crystal  space group  case  method  remark  result  experiment
niobium nitride NbN  P6₃/mmc  same cell size and shape as ZrN  r2SCAN  -  theoretical band-gap energy 0.00 eV  unstrained NbN (Fm-3m): band gap 0 eV (a metal, no gap)
GeSb2SeTe3  -  sheet, -1.2% biaxial strain in its plane  RPBE  doubtful  electron affinity (EA) 4.30 eV  -
Mo₂Se₃Te  P3m1  uniaxial [0001] strain of +1.5%  PBEsol  -  theoretical smallest direct gap 1.129 eV  Mo2Se3Te (alloy, P63/mmc): optical gap 1.42 eV (1 layer, photoluminescence peak)
zinc-blende GeC  F-43m  -  LDA  -  mean atomic volume 11.6 Å³/atom  -
hafnium platinum silicide HfPtSi  F4̄3m  -  PBEsol  -  mean clamped-ion dielectric constant 15.59; direction-averaged n(0) 3.948; refractive index difference n_e − n_o 0.000  -
CsCl-type CdAg  -  -  PBEsol  -  electronic density of states near the Fermi level (within about 0.2 eV) 0.247 states/eV per atom; Fermi-surface average of v_F 15.62 10⁵ m/s  -
cubic SrSi₂  -  -  PBE  -  lattice parameter a 6.561 angstrom; theoretical density 3.382 g/cc; average nearest-neighbor distance 2.690 angstrom  a = 6.534 Å (polycrystal, powder X-ray diffraction), density 3.35 g/cm³ (cubic)
Ga₂TeSe  P3̄m1  (0001) biaxial strain, ε = +2%  MACE-MPA-0+D3(BJ) (machine-learned potential)  -  mean atomic volume 27.8 Å³/atom  -
MoZrGeSi₃  Amm2  -  PET-MAD-S 1.6 (machine-learned potential)  -  enthalpy of formation -0.26 eV/atom  -
ZrTiN2  P4/mmm  at 6 GPa  PET-OMAD-S (machine-learned potential)  -  mean atomic volume 10.4 Å³/atom  -
Al₃Ga₃P₅As  P3m1  -  GFN1-xTB (tight binding)  -  mean atomic volume 22.0 Å³/atom  -
beryllium zinc cadmium oxide Be₁₀ZnCdO₁₂  P1  (010) biaxial strain, ε = +3%  PBE  -  longest Be–X distance (X = first-shell neighbor) 2.004 angstrom; relative change in the (010) interplanar spacing -2.142 %  -
intermetallic Au₂Na  Fd3̄m  -  r2SCAN  -  mean atomic volume 20.2 Å³/atom  volume 20.16 Å³/atom (diffraction)
Nb₂CN  R3̄m  +2% biaxial strain parallel to (101̄0), zero out-of-plane strain  PET-OMat-S (machine-learned potential)  -  strain energy per atom 17.66 meV/atom; avg. in-plane stress (+ = tension) 11.65 GPa  -
CrVTe4  P2/m  -  vdW-DF-cx  -  net spin moment 0.61 μB/atom  -
ScGaN2  C2  -  PBEsol  doubtful: it includes the strain energy of another functional's geometry  enthalpy of formation -1.08 eV/atom  -
SnGe₄S₃Te₂  R3m  uniaxial [11̄00] strain of -4.5%  LDA  -  theoretical band-gap energy 0.00 eV  -
WMoO4  P-6m2  -  MS2  -  electron effective mass m* 0.62 m_e  -
tetragonal KHF₂  -  uniaxial [110] strain of +1.5%  PBEsol  doubtful; without LO-TO splitting  highest-frequency Γ mode without LO–TO splitting 1648 cm-1  unstrained KHF2 (I4/mcm): highest zone-centre phonon 1450 cm⁻¹ (infrared absorption between 90 and 293 K)
scandium tin sulfide Sc₂Sn₂S₅  -  2D form, same cell size and shape as Sc₂Ge₂S₅  PBEsol  -  work function Φ 5.90 eV  -
L12 PdFe₃  -  opposite spins on successive (111) layers  PBE  -  theoretical density 9.012 g/cc; average nearest-neighbor distance 2.598 angstrom  -
InB₃N₂As₂  R3m  under an applied pressure of 8 GPa  PBEsol  -  mean atomic volume 11.7 Å³/atom  -
GaSb₃Se₂Te₄  Cm  -  PBEsol  -  mean atomic volume 28.7 Å³/atom  -
high quartz (SiO₂)  -  under +1.5% shear between [11̄00] and [112̄0]  PBEsol  -  average nearest-neighbor distance 1.612 angstrom; minimum first-shell distance around Si 1.611 angstrom; longest Si–X distance (X = first-shell neighbor) 1.614 angstrom  -